- In$_{4}$Ga$_{4}$S$_{3}$Se$_{5}$ (No. 156), +4.5% shear, axes [1-100] and [0001]: r²SCAN+D3(BJ) calculated E$_{g}$ (direct) 0.968 eV
- La4Ti3O12 (R-3): DFT-HSE06 calculated E$_{g}$ (direct) 4.474 eV [measured: optical gap 3.9 eV (at an unstated temperature, from a diffuse-reflectance Tauc plot, on a powder)]
- rhombohedral lanthanum ferrite, at p = 6 GPa: DFT-HSE06 (remark: doubtful: the step to a band edge, which was taken from another method's bands, may not hold here) calculated E$_{g}$ (direct) 3.412 eV
- cubic hafnium oxide: DFT-PBE calculated E$_{g}$ (direct) 4.085 eV [measured: HfO2 (monoclinic, P21/c): smallest direct gap 5.61 eV (powder, 300 K, diffuse reflectance)]
- SnGeTe$_{2}$ (No. 8), ε$_{biax}$ = -1% in the (100) plane: DFT (LDA) calculated E$_{g}$ (direct) 0.156 eV
- In4GaAlP6 (Cm), +1.12% shear strain between [001] and [010]: r²SCAN+D3(BJ) calculated E$_{g}$ (direct) 1.471 eV
- GeSi$_{2}$ (No. 156): PW91 calculated E$_{g}$ (direct) 1.047 eV
- GeHf5N8 (R-3m): DFT-PBE calculated E$_{g}$ (direct) 0.774 eV
- hafnium titanate (No. 47): DFT-PBEsol calculated E$_{g}$ (direct) 1.912 eV
- MgCd$_{5}$S$_{3}$Se$_{3}$ (No. 156): DFT-PBEsol calculated E$_{g}$ (direct) 0.792 eV
- Sr$_{2}$HgMoO$_{6}$ (No. 225), at p = 7.5 GPa: PBE0@PBE calculated E$_{g}$ (direct) 4.151 eV
- CuAu-ordered InGaP2 (P-4m2): mBJ calculated E$_{g}$ (direct) 1.773 eV [measured: Ga0.5In0.5P (alloy, F-43m): band gap 1.92 eV (298 K, totally disordered alloy, near 1:1 Ga:In)]